Benchmark for C14H12CuN2O8S2 (P-1)

Volume: calculated: r²SCAN+rVV10 9.7 Å³/atom | expt.: 10.02 Å³/atom (100 K, diffraction)